compound	space group	system	functional	remark	result	experiment
α-tetrathiafulvalene (C6H4S4)	P21/c	+1% biaxial strain in the (001) plane	BEEF-vdW	-	calculated energy band gap 1.4 eV	-
In2AlSb3	I4/mmm	-3% uniaxial strain along [110]	r2SCAN	-	average lateral strain 0.638 %	-
Co₆Rh	C2/m, No. 12	-	PBEsol+DMFT	-	calculated energy band gap 0.0 eV	-
NbAlCo₂	Amm2, No. 38	-	PBEsol	-	density of states within about 0.2 eV of the Fermi energy 0.787 states/eV per atom; spin polarisation of the electronic states near the Fermi level 1.35 %; max. atomic spin moment m_s 0.162 μ_B	NbAlCo2 (Fm-3m): ordered moment = 0.67 μB (for Co)
C₁₆H₁₁IO	P1, No. 1	1 GPa	GLLB-SC	-	m_e* 2.75 m₀	-
Ga₈P₇Sb	I4̄2m, No. 121	(001)-plane biaxial strain: -0.8%	PBEsol	-	m_e* 0.33 m₀	-
TaNiGa	F4̄3m, No. 216	-	PBEsol	-	cell volume per atom 15 Å³/atom	-
C6H7N3O3	P21/c	+1.6% biaxial strain in the (001) plane, other dimensions held	r2SCAN+D3(BJ)	-	calculated energy band gap 3.4 eV	-
PbGe₃Te₄	R3m, No. 160	3 GPa	BEEF-vdW	-	median energy of optical excitations 1.954 eV	-
WGaI₆	F4̄3m, No. 216	-	HSE06	-	formation energy -0.1 eV per atom	-
Sc₂PBi	P6₃/mmc, No. 194	-	HSE06	-	elastic tensor component C33 139.8 GPa; elastic tensor component C44 69.11 GPa; Poisson's ratio (Voigt–Reuss–Hill average) 0.257; isotropic aggregate V_P 4.886 km/s; transverse wave speed c_T in a polycrystalline solid 2.793 km/s; Debye temperature from elastic constants 327.2 K	-
Ti₃C₂Si MAX phase	-	(101̄0)-plane biaxial strain: +1%	HSEsol	-	cell volume per atom 12 Å³/atom	unstrained Ti3C2Si (P63/mmc): volume = 11.96 Å³/atom (diffraction)
NpSn₃	P4/mmm, No. 123	(100)-plane biaxial strain: +0.5%	HSE06	-	total magnetic moment per atom 0.0 μB per atom	-
LiRhSi2	P21/m	on the lattice of MgRhSi2	HSE06	-	calculated energy band gap 0.0 eV	-
ScAu4Sn	F-43m	on the lattice of ScCu4Sn	LDA	-	density of states within about 0.2 eV of the Fermi energy 0.572 states/eV per atom	-
IrCu₆	C2/m, No. 12	-	PBEsol	without LO-TO splitting	highest Γ-point phonon frequency 250 1/cm	-
PtPd₂Ni₆	C2/m, No. 12	-	EAM (force field)	-	cell volume per atom 12 Å³/atom	-
C₂H₇NS	Cc, No. 9	-	evGW0@r2SCAN	-	calculated direct gap E_g,dir 6.412 eV	-
Cs₂Na₃Br₅	C2/m, No. 12	with the lattice vectors of Rb₂Na₃Br₅	PBEsol	-	m_e* 0.33 m₀	-
CoPd₂	Cmcm, No. 63	-	PBEsol	-	density of states within about 0.2 eV of the Fermi energy 1.101 states/eV per atom; spin polarisation of the electronic states near the Fermi level -70.58 %; Voigt–Reuss–Hill shear modulus 84.89 GPa; polycrystalline Young's modulus (Hill) 224.1 GPa; max. atomic spin moment m_s 2.037 μ_B; Poisson's ratio (Voigt–Reuss–Hill average) 0.320	-
Ta₁₆AlGa	C2/m, No. 12	7.5 GPa	PBEsol	-	density of states within about 0.4 eV of the Fermi energy 0.914 states/eV per atom	-
Cd₂SnS₃	P3̄m1, No. 164	-	r2SCAN	doubtful: the gap is so narrow that the bands may be inverted	m_e* 0.22 m₀	-
Ta2Mo5	C2/m	-	PET-OMAD-S (machine-learned potential)	-	Voigt–Reuss–Hill shear modulus 84.27 GPa; polycrystalline Young's modulus (Hill) 226.2 GPa; Poisson's ratio (Voigt–Reuss–Hill average) 0.342; isotropic aggregate V_P 5.287 km/s; transverse wave speed c_T in a polycrystalline solid 2.591 km/s; Debye temperature from elastic constants 344.5 K	-
PuTe	Pm-3m	-	LDA	-	formation energy -0.9 eV per atom	-
BaSrCo₄O₈	P3̄1m, No. 162	with the lattice vectors of BaSrFe₄O₈	r2SCAN	-	mean NN distance 1.980 Å; mean distance between the cobalt site and the 4 closest atoms 1.860 Å	-
Cs₂RbTaS₂Se₂	P2, No. 3	-	HSE06	-	crystal density 4.051 g/cm³; mean NN distance 2.749 Å; lattice parameter a 8.475 Å; cell length b 8.730 Å; c 8.561 Å; conventional unit-cell parameter β 102.5 °	-
Ru₂CoNiAl₄	P4mm, No. 99	-	PBEsol	-	cell volume per atom 12 Å³/atom	-
Zn₂SnPbAs₂Sb₂	P1, No. 1	-	r2SCAN	-	crystal density 6.069 g/cm³; mean NN distance 2.577 Å; lattice parameter a 7.540 Å; cell length b 7.540 Å; c 8.676 Å	-
Ca2PtAu	Amm2	+2.4% uniaxial strain along [100]	HSE06	without LO-TO splitting	highest Γ-point phonon frequency 207 1/cm	-
WCo₄Rh₄	Cm, No. 8	(100)-plane biaxial strain: +2%	PBEsol	-	cell volume per atom 13 Å³/atom	-
NbCo₂B₄	Immm, No. 71	-	HSE06	-	cell volume per atom 8 Å³/atom	-
CoPt₂Pd₂	I4/mmm, No. 139	-	optPBE-vdW	-	total magnetic moment per atom 0.6 μB per atom	-